Computed values

At the DFT-PBEsol level, S_F (6-fold site) in CsNa2F3 [#71] (site fraction 1/15) shows a lattice constant a of 3.976 Å, a lattice constant b of 4.584 Å, a lattice constant c of 11.99 Å, a mean distance from the doped site to its 2 nearest neighbours of 2.659 Å and a change in volume per atom of 5.358 %. At the DFT (r2SCAN) level, Sb substituting for Te in a sheet of Te2As2Se (1 in 24) (remark: doubtful: the cells may differ in a second way, such as a distortion that only some of them made, so their differences needn't come from the stated change) shows a lattice constant a of 3.969 Å, a height between the outermost atoms of 7.143 Å and a change in area per atom of 0.230 %. At the DFT (r2SCAN) level, Ga8PAs7 [#146] shows a lattice constant a of 9.792 Å and a lattice constant c of 12.01 Å. At the DFT-PBEsol level, Zr_Nb in Nb2MoCo [#225] (site fraction 1/16) shows a lattice constant a of 6.251 Å, a mean distance from the doped site to its 8 nearest neighbours of 2.741 Å and a change in volume per atom of 0.576 %. At the DFT-PBEsol level, Co4Pd3Ni3 [#156] shows a lattice constant a of 2.581 Å and a lattice constant c of 20.57 Å. At the DFT (r2SCAN) level, Li_Ni (next to 4 Cu, 1 Sb and 3 Sn) in Ni6Cu3Sn2Sb [#164] (site fraction 1/24) shows a lattice constant a of 4.192 Å, a lattice constant c of 10.26 Å, a mean distance from the doped site to its 8 nearest neighbours of 2.595 Å and a change in volume per atom of 0.370 %. At the DFT-PBEsol level, Zn substituting for Fe (next to 4 Fe and 8 Mn) in Mn5Fe3 [Cmmm] (1 in 12) (remark: doubtful) shows a lattice constant a of 7.018 Å, a lattice constant b of 6.921 Å, a lattice constant c of 3.486 Å, a mean distance from the doped site to its 12 nearest neighbours of 2.514 Å and a change in volume per atom of 1.572 %. At the DFT (r2SCAN) level, B_N (next to 3 Ti and 3 Zr) in ZrTiV2N4 [#166] (4.17% B-doped) (remark: doubtful: the cells may differ in a second way, such as a distortion that only some of them made, so their differences needn't come from the stated change) shows a lattice constant a of 3.036 Å, a lattice constant c of 58.79 Å, a mean distance from the doped site to its 6 nearest neighbours of 2.193 Å and a change in volume per atom of 1.138 %. At the r2SCAN+D3(BJ) level, Ag_Cu in Cu2PtC6N8H6 [#164] (site fraction 1/6) shows a lattice constant a of 7.736 Å, a lattice constant c of 5.882 Å, a mean distance from the doped site to its 4 nearest neighbours of 2.231 Å and a change in volume per atom of 2.963 %. According to r2SCAN+D3(BJ), Br substituting for Se (6-fold site) in Sb10Se3 [R-3m] (1 in 12) has a lattice constant a of 4.247 Å, a lattice constant c of 73.65 Å, a mean distance from the doped site to its 6 nearest neighbours of 3.114 Å and a change in volume per atom of 0.650 %. According to hybrid DFT (HSE06), V substituting for Zr in ZrSiO4 [I41/amd] (1 in 8) has a lattice constant a of 6.582 Å, a lattice constant c of 5.934 Å, a mean distance from the doped site to its 8 nearest neighbours of 2.104 Å and a change in volume per atom of -1.591 %. According to DFT (r2SCAN), Ti substituting for Ga in rock-salt GaN [Fm-3m] (1 in 27) has a lattice constant a of 4.230 Å, a mean distance from the doped site to its 6 nearest neighbours of 2.103 Å and a change in volume per atom of 0.935 %. At the DFT (r2SCAN) level, Ga4As3Bi [#5] shows a lattice constant a of 8.272 Å, a lattice constant b of 11.73 Å and a lattice constant c of 4.116 Å. According to DFT (r2SCAN), LaAgO [#129] has a lattice constant a of 4.041 Å and a lattice constant c of 7.856 Å. According to DFT (r2SCAN), Ge substituting for Bi in Au5CuBi [P4/mmm] (1 in 4) has a lattice constant a of 3.970 Å, a lattice constant c of 8.536 Å, a mean distance from the doped site to its 8 nearest neighbours of 2.911 Å and a change in volume per atom of -1.781 %. At the hybrid DFT (HSE06) level, S_O (site 3 of 3) in BaHfP2O8 [#12] (site fraction 1/32) shows a lattice constant a of 8.661 Å, a lattice constant b of 5.345 Å, a lattice constant c of 7.995 Å, a mean distance from the doped site to its nearest neighbour of 2.034 Å and a change in volume per atom of 2.071 %. At the DFT (r2SCAN) level, As substituting for P in chalcopyrite CdGeP2 [I-42d] (1 in 16) shows a lattice constant a of 5.779 Å, a lattice constant c of 10.85 Å, a mean distance from the doped site to its 4 nearest neighbours of 2.524 Å and a change in volume per atom of 0.749 %. At the DFT (r2SCAN) level, Ge_Ga in SrIn6Ga2 [#123] (site fraction 1/8) shows a lattice constant a of 4.523 Å, a lattice constant c of 11.29 Å, a mean distance from the doped site to its nearest neighbour of 2.480 Å and a change in volume per atom of 0.412 %. As measured, Ni2AuSn4 (R-3m) has a = 4.226 Å (diffraction). At the DFT (r2SCAN) level, Ni2AuSn4 [#166] shows a lattice constant a of 4.241 Å and a lattice constant c of 26.61 Å. According to DFT (r2SCAN), CuNbSe3 [#148] has a lattice constant a of 6.383 Å, a lattice constant c of 17.67 Å, a density of 6.287 g/cm³, a mean distance to the nearest neighbour of 2.511 Å and a mean distance from Cu to its 6 nearest neighbours of 2.586 Å. At the r2SCAN+rVV10 level, S_Cl (site 2 of 2) in NiCl2 [#186] (site fraction 1/16) shows a lattice constant a of 3.433 Å, a lattice constant c of 11.47 Å, a mean distance from the doped site to its 3 nearest neighbours of 2.282 Å and a change in volume per atom of -0.589 %. At the DFT (r2SCAN) level, As_Nb in δ′-NbN [#194] (site fraction 1/24) shows a lattice constant a of 2.976 Å, a lattice constant c of 5.589 Å, a mean distance from the doped site to its 6 nearest neighbours of 2.334 Å and a change in volume per atom of 0.635 %. At the DFT-PBEsol level, F substituting for Cl in a sheet of OsO2Cl2 (1 in 8) shows a lattice constant a of 3.693 Å, a height between the outermost atoms of 4.647 Å, a mean distance from the doped site to its nearest neighbour of 1.906 Å and a change in area per atom of -0.072 %. According to r2SCAN+D3(BJ), SbTeBr [#12] has a lattice constant a of 15.02 Å, a lattice constant b of 4.181 Å and a lattice constant c of 7.198 Å. According to DFT-PBEsol, Al_Fe in ε-Fe (site fraction 1/36) (remark: doubtful) has a lattice constant a of 2.437 Å, a lattice constant c of 3.882 Å, a mean distance from the doped site to its 12 nearest neighbours of 2.469 Å and a change in volume per atom of 1.747 %. Measurements on Cu2HgSnS4 (I-42m) find a = 5.575 Å (tetragonal). At the DFT (r2SCAN) level, velikite (Cu2HgSnS4) shows a lattice constant a of 5.591 Å and a lattice constant c of 10.91 Å. At the DFT-PBEsol level, Zn substituting for Co in LaRh2CoB [P2/m] (1 in 6) shows a lattice constant a of 4.076 Å, a lattice constant b of 4.218 Å, a lattice constant c of 4.219 Å, a mean distance from the doped site to its 2 nearest neighbours of 2.232 Å and a change in volume per atom of 0.889 %. At the DFT-PBEsol level, a (110) film of RuPt3 (slab thickness ca. 10 Å, Miller indices {100} referred to the underlying cubic lattice) shows a lattice constant a of 3.866 Å, a lattice constant b of 7.805 Å, a mean distance to the nearest neighbour of 2.638 Å and a height between the outermost atoms of 7.662 Å. At the DFT-PBEsol level, a (010) film of TiSiO4 (~9 Å thick, indexed on the ordered crystal's axes) shows a lattice constant a of 5.159 Å, a lattice constant b of 5.214 Å, a mean distance to the nearest neighbour of 1.758 Å and a height between the outermost atoms of 8.398 Å. At the DFT (r2SCAN) level, Zn_Au (next to 1 Au, 4 Bi, 4 Cu and 1 Sn) in Au2Cu2SnBi [#107] (site fraction 1/10) shows a lattice constant a of 4.238 Å, a lattice constant c of 12.76 Å, a mean distance from the doped site to its 10 nearest neighbours of 2.830 Å and a change in volume per atom of -0.387 %. According to DFT (r2SCAN), La_Sc in Mg2ScZn [#139] (site fraction 1/10) has a lattice constant a of 4.608 Å, a lattice constant c of 15.59 Å, a mean distance from the doped site to its 4 nearest neighbours of 2.974 Å and a change in volume per atom of 2.405 %. At the DFT (r2SCAN) level, ZrMoAl6 [#123] shows a lattice constant a of 3.857 Å and a lattice constant c of 8.614 Å.